Computed values

Eu$_3$Zn$_2$Ga in P4/mmm, no. 123 by DFT (PBEsol) -> magnetic moment 3.5 μB/atom
RuCuBi$_2$O$_6$ in R3, no. 146 by optPBE-vdW (remark: not the ground state) -> magnetic moment 0.3 μB/atom
FePtNi in I4mm, no. 107 by PBEsol+SOC -> magnetic moment 1.2 μB/atom
cubic Au1 N1 Ti3 in Pm-3m, ε<sub>biax</sub> = +1% in the (001) plane by DFT-LDA -> magnetic moment 0.0 μB/atom
CrWMo$_2$Pt$_8$ in I4/mmm, no. 139 by r2SCAN-L -> magnetic moment 0.1 μB/atom
LaPdMnGe$_2$ in I-4m2, no. 119, at 20 GPa by DFT-LDA -> magnetic moment 0.0 μB/atom
La$_6$IrO$_{12}$ in R-3, no. 148, +2.4% uniaxial strain along [0001], other dimensions held by AM05 -> magnetic moment 0.2 μB/atom
SiRu$_2$O$_6$ in P-31m, no. 162 by r2SCAN meta-GGA -> magnetic moment 0.2 μB/atom
Mg$_2$MnHf$_3$Ir$_6$ in Immm, no. 71 by HSE06 hybrid DFT -> magnetic moment 0.4 μB/atom
Ba$_4$FeCuO$_6$ in C2/m, no. 12 by DFT (PBEsol) -> magnetic moment 0.2 μB/atom
KCoO2 in P4/nmm, +1% biaxial strain in the (001) plane by DFT-LDA (remark: not the ground state) -> magnetic moment 1.0 μB/atom
Fe3PdN in Pm-3m by optB86b-vdW+SOC -> magnetic moment 1.6 μB/atom
SrCaMn$_4$Ge$_4$ in Cmmm, no. 65 by HSEsol -> magnetic moment 1.7 μB/atom
LiFeF6 in R-3 by LDA+U (remark: doubtful: it relaxed to a cell whose proportions differ from the given one's by over 8%) -> magnetic moment 0.4 μB/atom
ZrFe$_5$ in F-43m, no. 216, at 5 GPa by OFR2 -> magnetic moment 1.8 μB/atom
CrIr$_3$ in P2/m, no. 10 by optB88-vdW (remark: not the ground state) -> magnetic moment 0.0 μB/atom
TaVPt$_6$ in Cmmm, no. 65 by DFT-LDA -> magnetic moment 0.0 μB/atom
ZnFeSe$_2$ in P-4m2, no. 115 by LDA+SOC (remark: not the ground state) -> magnetic moment 1.0 μB/atom
ReSeTe in P3m1, no. 156, on the lattice of CrSeTe by HSE06 hybrid DFT -> magnetic moment 0.8 μB/atom
FePt3 in P4/mmm by r2SCAN meta-GGA -> magnetic moment 0.0 μB/atom; vs observed: FePt3 (disordered, Fm-3m): saturation moment per atom 1 μB (disordered by plastic deformation, 24.9 at.% Fe)
L10 NiFe, +0.5% biaxial strain in the (110) plane by LDA+SOC -> magnetic moment 1.6 μB/atom; vs observed: unstrained NiFe (alloy, Fm-3m): saturation moment per atom 1.64 μB (magnetic induction)
RuAu$_3$ in P-6m2, no. 187 by DFT-LDA -> magnetic moment 0.2 μB/atom
ordered VS$_{0.5}$Te$_{1.5}$ in P-3m1, no. 164 by rVV10 -> magnetic moment 0.3 μB/atom
MoCo$_2$ in Immm, no. 71, +3% biaxial strain in the (001) plane by BLYP -> magnetic moment 0.4 μB/atom